Calculations on TiSi3C4 (P-4m2) (at 4 GPa) with DFT-PBEsol yield a volume of 11 Å³/atom.
Calculations on AuKSe$_{2}$ (P4/mbm, tetragonal) with PET-OMat-S (machine-learned potential) yield a volume of 29 Å³/atom. Experiment gives it a volume of 27.16 Å³/atom (diffraction).
Calculations on RuW$_{4}$ (I4/m, tetragonal) with DFT-r2SCAN yield a volume of 16 Å³/atom.
With DFT-PBEsol, we obtain for In$_{2}$ZnNi$_{6}$Sc$_{3}$ (Immm, orthorhombic) a volume of 14 Å³/atom.
With PET-OMat-S (machine-learned potential), we obtain for PbSi$_{3}$CGe$_{3}$ (R3m, rhombohedral) a volume of 21 Å³/atom.
Calculations on InGa2BP4 (R3m) (+0.5% biaxial strain in the (0001) plane) with PET-OMat-S (machine-learned potential) yield a volume of 20 Å³/atom.
With DFT-r2SCAN, we obtain for V (Pm-3n) a volume of 14 Å³/atom. When V (Im-3m) is measured, the volume is 13.86 Å³/atom (diffraction).
Calculations on PtAg3 (Pm-3m) (-1% biaxial strain in the (111) plane) with DFT-PBEsol yield a volume of 16 Å³/atom.
Calculations on CuY$_{2}$Lu (P4/mmm, tetragonal) with DFT (LDA) yield a volume of 24 Å³/atom.
With rVV10, we obtain for SnAuTi$_{4}$C$_{2}$ (P$\bar{6}$m2, hexagonal) a volume of 15 Å³/atom.
With DFT-r2SCAN, we obtain for rubidium hexafluorotantalate (Fm$\bar{3}$m, cubic) a volume of 26 Å³/atom.
Calculations on Ga$_{4}$NP$_{2}$As (Pmm2, orthorhombic) with HSE03 yield a volume of 18 Å³/atom.
Calculations on AgCNTe (Pnnm, orthorhombic) with PET-OMat-S (machine-learned potential) yield a volume of 29 Å³/atom.
Calculations on TaNb2Si3C6 (P3m1) with DFT-PBEsol yield a volume of 12 Å³/atom.
With HISS, we obtain for Ag$_{2}$AuNi (R3m, rhombohedral) a volume of 16 Å³/atom.
Calculations on InCu$_{4}$Mn (F$\bar{4}$3m, cubic) with DFT (LDA) yield a volume of 13 Å³/atom.
With DFT-r2SCAN, we obtain for SnGaZn$_{2}$Au$_{4}$La$_{2}$ (C222, orthorhombic) a volume of 22 Å³/atom.
Calculations on PdNb$_{2}$ (Fmmm, orthorhombic) (biaxially strained by +1% in the (100) plane) with r2SCAN+rVV10 yield a volume of 17 Å³/atom.
With r2SCAN-L, we obtain for TlCs$_{4}$F$_{5}$ (I4, tetragonal) a volume of 26 Å³/atom.
With SevenNet-0 (machine-learned potential), we obtain for Mo$_{2}$NbSi$_{6}$ (C222, orthorhombic) (biaxially strained by +1% in the (001) plane) a volume of 14 Å³/atom.
Calculations on calcium metaniobate (C2/m, monoclinic) (biaxially strained by -1% in the (001) plane) with MACE-MPA-0 (machine-learned potential) yield a volume of 14 Å³/atom. As measured, unstrained CaNb2O6 (Pbcn) has a volume of 12.41 Å³/atom (diffraction).
Calculations on ZnAuYLa (P4mm, tetragonal) with DFT-PBEsol yield a volume of 24 Å³/atom.
With GAM, we obtain for Al$_{2}$PN (P4/mmm, tetragonal) a volume of 12 Å³/atom.
Calculations on AlCuRhPt (P4$_{2}$/mmc, tetragonal) with optB88-vdW yield a volume of 14 Å³/atom.
With PET-OMAD-S+D3(BJ) (machine-learned potential), we obtain for Mg2SSe (I-42d) (-3% biaxial strain in the (001) plane) a volume of 23 Å³/atom.
Calculations on Lu$_{2}$BaO$_{3}$ (P$\bar{3}$m1, trigonal) with DFT-PBEsol yield a volume of 15 Å³/atom.
With DFT-r2SCAN, we obtain for VLiO$_{2}$ (P6$_{3}$/mmc, hexagonal) a volume of 8 Å³/atom.
With SevenNet-l3i5 (machine-learned potential), we obtain for ordered Zn$_{0.5}$Hg$_{0.5}$Te (P3m1, trigonal) (biaxially strained by +3% in the (11$\bar{2}$0) plane) a volume of 34 Å³/atom.
With optB86b-vdW, we obtain for ordered Rb$_{0.5}$Na$_{0.5}$InSi (P4mm, tetragonal) a volume of 28 Å³/atom.
With DFT-PBEsol, we obtain for BaOsO3 (Pm-3m) (at 12 GPa) a volume of 12 Å³/atom.
Calculations on Ba$_{4}$P$_{2}$O (Cmce, orthorhombic) with DFT-PBEsol yield a volume of 31 Å³/atom.
With PET-OMAD-S (machine-learned potential), we obtain for Au$_{3}$Na$_{2}$KC$_{6}$ (C2/m, monoclinic) a volume of 20 Å³/atom.